Simulation summary

* CsCl-type AgCd: DFT-PBEsol mean atomic volume 18.1 Å³/atom; vs lab value: volume = 18.46 Å³/atom (diffraction)